First-principles data

Within hybrid DFT (HSE06), monoclinic Fe2 Pd7 Pt3 (C2/m, monoclinic) is found to have a V/N of 15 A^3/atom.

triclinic Cu1 In1 Mg2 Se4 (P1, triclinic) (ordering with Cm symmetry, 54% of pairs unlike) was studied in DFT-PBEsol, where its V/N equals 25 A^3/atom.

Within DFT (r2SCAN), orthorhombic In2 Pd5 (Cccm, orthorhombic) is found to have a V/N of 17 A^3/atom.

rhombohedral Al1 Li1 O6 Pb1 Sn1 (R3, rhombohedral) was studied in mBEEF, where its V/N equals 11 A^3/atom.

Within CHGNet 0.3.0+D3(BJ) (machine-learned potential), trigonal Al1 Ga3 Se3 Te1 (P3m1, trigonal) is found to have a V/N of 25 A^3/atom.

Within CHGNet 0.3.0 (machine-learned potential), rhombohedral Ga1 In1 P2 (R3m, rhombohedral) is found to have a V/N of 23 A^3/atom.

tetragonal Al2 Ga2 In1 P5 (I-4m2, tetragonal) (under biaxial strain of -4.5% in the (001) plane) was studied in PET-OMat-S (machine-learned potential), where its V/N equals 21 A^3/atom.

Within BEEF-vdW, SrBi4O6Br2 (I4/mmm) is found to have a V/N of 21 A^3/atom.

HfTiGe2O8 (I-4) was studied in WC, where its V/N equals 10 A^3/atom.

Within DFT (r2SCAN), cubic Au1 Cu7 (Fm-3m, cubic) is found to have a V/N of 12 A^3/atom.

Within hybrid DFT (HSE06), orthorhombic As2 B1 Ga2 P1 (Imm2, orthorhombic) (under biaxial strain of +3% in the (001) plane) is found to have a V/N of 19 A^3/atom.

hexagonal In3 Pd2 Y3 (P-62m, hexagonal) (under biaxial strain of -0.8% in the (0001) plane) was studied in PET-MAD-S 1.6 (machine-learned potential), where its V/N equals 23 A^3/atom.

MoIr3 (P63/mmc) (-0.5% biaxial strain in the (0001) plane) was studied in MACE-MPA-0 (machine-learned potential), where its V/N equals 14 A^3/atom. Measurements on unstrained MoIr3 (P63/mmc) find a volume of 14.29 Å³/atom (diffraction).

orthorhombic Rh5 Ta1 (Cmmm, orthorhombic) (under biaxial strain of +0.5% in the (010) plane) was studied in DFT-PBEsol, where its V/N equals 14 A^3/atom.

tetragonal Al2 Cd1 Zr1 (P4/mmm, tetragonal) was studied in DFT-PBEsol, where its V/N equals 18 A^3/atom.

monoclinic Ba1 Ga2 Mg1 Zn1 (C2, monoclinic) was studied in DFT (r2SCAN), where its V/N equals 24 A^3/atom.

Within rev-vdW-DF2, triclinic Br3 Cl1 Ge4 O4 Zn2 (P1, triclinic) (pressure: 2 GPa) is found to have a V/N of 18 A^3/atom.

hexagonal Al1 Pd3 (P63/mmc, hexagonal) was studied in DFT-PBEsol, where its V/N equals 14 A^3/atom.

Within MS-B86bl, trigonal Al1 Cu1 Ni1 (P3m1, trigonal) is found to have a V/N of 12 A^3/atom.

orthorhombic As4 B1 Ga4 N1 (Imm2, orthorhombic) was studied in DFT-PBEsol, where its V/N equals 18 A^3/atom.

Within DFT (LDA), LaCo (P63/mmc) (remark: doubtful: the run may have ended in a false, metastable or unconverged electronic or spin state) is found to have a V/N of 21 A^3/atom.

Within HISS, orthorhombic Cu2 Mn1 S4 Ti1 (Fmm2, orthorhombic) is found to have a V/N of 20 A^3/atom.

Within DFT-PBEsol, triclinic Ag2 Ga2 S1 Se3 (P1, triclinic) (ordering with P1 symmetry, 50% of pairs unlike) is found to have a V/N of 23 A^3/atom.

Within DFT-PBEsol, orthorhombic Al1 Ru1 Ti1 (Amm2, orthorhombic) is found to have a V/N of 15 A^3/atom.